Benchmark for Na4FeO4 (P-1)

Volume. Calculations give 13.72 Å³/atom with PBE, 13.13 Å³/atom with r2SCAN, 13.21 Å³/atom with r2SCAN+U and 12.86 Å³/atom with r2SCAN+rVV10. In the lab it is 13.48 Å³/atom (diffraction).